DFT results

1. CsKPdH2 (#62): r²SCAN volume 25 Å³ per atom
2. FeMoF6 (#83): r2SCAN+U volume 15 Å³ per atom
3. USi (Pnma): PBE volume 20 Å³ per atom
4. BaPbBr4 (#141): r2SCAN+rVV10 volume 35 Å³ per atom
5. MnCrIr2O5F3 (Pca21): r2SCAN+U volume 11 Å³ per atom
6. Pb2WO5 (#107): PBE volume 21 Å³ per atom
7. vacancy-ordered double perovskite Cs2PdBr6: r²SCAN volume 35 Å³ per atom
8. Mg2CoWO6 (R3): r2SCAN+U volume 11 Å³ per atom
9. Ba2ZnP2 (#72): HSE06 volume 29 Å³ per atom
10. claudetite II (As2O3): r2SCAN+D4 volume 17 Å³ per atom; vs measured: volume = 15.41 Å³/atom (diffraction)
11. BaGe2 (P63/mmc): r²SCAN volume 28 Å³ per atom; vs measured: BaGe2 (I41/amd): volume = 27.93 Å³/atom (diffraction)
12. HfTi2S6 (#162): r2SCAN+D4 volume 21 Å³ per atom
13. Cu2MnVS4 (#6): r²SCAN volume 17 Å³ per atom
14. antiperovskite Mn3CuN: r²SCAN volume 12 Å³ per atom
15. NiMn2FeO6 (#146): r²SCAN volume 10 Å³ per atom
16. AuSe2Cl (Cmcm): optB86b-vdW volume 23 Å³ per atom
17. hollandite KMo4O8 (I4/m): r²SCAN volume 11 Å³ per atom
18. Na2CdSnSe4 (#121): r2SCAN+rVV10 volume 30 Å³ per atom
19. Hf(SO3)2 (P21/c): r²SCAN volume 15 Å³ per atom
20. La2EuRh2Te2 (#166): PBE volume 29 Å³ per atom
21. SrAg (Pm-3m): r²SCAN volume 30 Å³ per atom; vs measured: SrAg (Pnma): volume = 31.59 Å³/atom (diffraction)
22. CuBr2Cl4 (#2): PBE volume 39 Å³ per atom
23. UFeNiRh4 (#123): PBE volume 16 Å³ per atom
24. PbGeF8 (#12): r2SCANh volume 14 Å³ per atom